Simulation summary

In experiments on GeS2 (I-42d), the volume is 22.88 Å³/atom (diffraction). Calculations on tetragonal GeS₂ (space group P4₂/nmc) with r²SCAN yield a volume per atom of 23 A^3/atom.
Calculations on tetragonal LaYNiS₅ (space group P4/nmm) with r2SCAN+rVV10 yield a crystal density of 4.71 g/cm3, a formation energy with respect to competing phases of 188 meV atom⁻¹, an E_coh of 5.16 eV/atom and a Fermi-level density of states of 0.11 per eV per atom.
With r2SCAN+rVV10, we obtain for orthorhombic TlBaF₅ (space group Pnma) a volume per atom of 14 A^3/atom.
Experimentally, K2O (Fm-3m) has a volume of 22.22 Å³/atom (diffraction). With r²SCAN, we obtain for orthorhombic K₂O (space group Pnma) a volume per atom of 20 A^3/atom.
Calculations on rhombohedral Sc₃ZrCo₃Pd₄Sn₄ (space group R3m) (double counting: fixed, bands: r2scan, kelvin: 600) with r2SCAN+DMFT at 600 K with a fixed double counting yield a percentage of magnetic-ion-derived states at the poorer edge of the DMFT gap Eg, reported as 0 if Eg is zero or set by a wide band of 0.00 %.
Calculations on trigonal UReO₆ (space group P3̄) with r2SCAN+rVV10 yield a crystal density of 7.67 g/cm3, a formation energy with respect to competing phases of 32 meV atom⁻¹, an E_coh of 6.36 eV/atom and a Fermi-level density of states of 0.10 per eV per atom.
With r²SCAN, we obtain for Cs2KLi2I5 (space group Pnma) a formation energy with respect to competing phases of 28 meV atom⁻¹.
With r²SCAN, we obtain for tetragonal Mn₂AlGe (space group I4/mmm) a crystal density of 6.29 g/cm3, a formation energy with respect to competing phases of 33 meV atom⁻¹, an E_coh of 3.69 eV/atom and a Fermi-level density of states of 0.53 per eV per atom.
With r2SCAN+rVV10, we obtain for monoclinic AlNbIrTe₅ (space group C2/m) a volume per atom of 28 A^3/atom.
Calculations on orthorhombic Zn₂Ga₂O₅ (space group Pmc2₁) with r²SCAN yield a net magnetization of 0.0 Bohr magnetons per atom.
Calculations on cubic Nb₄Ge₃ (space group I4̄3d) with r²SCAN yield a calculated bandgap energy of 0.0 eV.
Calculations on AlMoO3 (space group P63/mmc) with r2SCAN+U yield a formation energy per atom of -2.6 eV/atom.
With r2SCAN+rVV10, we obtain for rhombohedral ZrSnN₂ (space group R3m) a crystal density of 6.25 g/cm3, a formation energy with respect to competing phases of 284 meV atom⁻¹ and an E_coh of 5.58 eV/atom.
With G0W0 from r2SCAN, before the exciton, we obtain for tetragonal Ag₂GaAlS₄ (space group I4̄) a calculated fundamental gap from G0W0 without electron–hole interaction of 2.90 eV.
Calculations on rhombohedral CoFeInO₄ (space group R3m) with r2SCAN+U yield a formation energy per atom of -1.7 eV/atom.
Calculations on orthorhombic CsBi (space group P2₁2₁2₁) with r2SCAN+rVV10 yield a volume per atom of 49 A^3/atom.
Calculations on Mn2VS4 (space group C2/m) with r2SCAN+rVV10 yield a volume per atom of 17 A^3/atom.
With r²SCAN, we obtain for the (001) face of Z phase (CrTaN) a work function Φ of 2.7 eV.
Calculations on orthorhombic Mg₃V₂O₅ (space group Immm) with r2SCAN+U yield a net magnetization of 0.0 Bohr magnetons per atom.
Calculations on tetragonal Hf₂Si₃Bi₂ (space group I4/mmm) with r2SCAN+rVV10 yield a net magnetization of 0.0 Bohr magnetons per atom.
Calculations on tetragonal ZnFe₂Te₄ (space group I4̄) (start: r²SCAN) with G0W0 from r2SCAN yield a r2SCAN+G0W0 band gap of 0.93 eV, a smallest direct QP gap between same-spin bands from single-shot GW on r2SCAN of 1.22 eV, an energy separation between spin-up and spin-down conduction band edges from one-shot GW on r2SCAN of 0.00 eV and a VBM spin splitting from G0W0 with an r2SCAN starting point of 0.00 eV.
Calculations on orthorhombic LaCr₃Sn (space group Pmma) with r²SCAN yield a largest local moment of 3.08 Bohr magnetons, a μ_0M_s of 0.00 T and a spin polarization ratio at the Fermi energy (absolute value) of 0.00 %.
With LDA against the same mixture relaxed again, we obtain for monoclinic AgNOF₄ (space group P2₁/c) (compare: mixture) a formation energy with respect to competing phases (LDA) of -44 meV atom⁻¹.
When LaNiO3 (R-3c) is measured, the bulk modulus is 188 GPa (powder, room-temperature measurement). Calculations on rhombohedral LaNiO₃ (space group R3̄c) with r²SCAN yield a bulk modulus B0 of 187 GPa.